First-principles data

| Compound | Symmetry | Case | Functional | Volume [Å³ per atom] | lab value |
|---|---|---|---|---|---|
| cubic MgS2 | Pa-3, #205 | - | DFT (LDA) | 18.3 | - |
| cubic Y2AuMg | Fm-3m, #225 | +1% (111) biaxial strain | PET-OMat-S (machine-learned potential) | 25.2 | - |
| monoclinic NbAs2 | C2/m, #12 | -1% (100) biaxial strain | DFT-PBEsol | 17.4 | unstrained NbAs2 (C2/m): volume 18.01 Å³/atom (295 K, diffraction) |
| hexagonal BaPt3Cu2 | P6/mmm, #191 | - | DFT-PBEsol | 17.6 | - |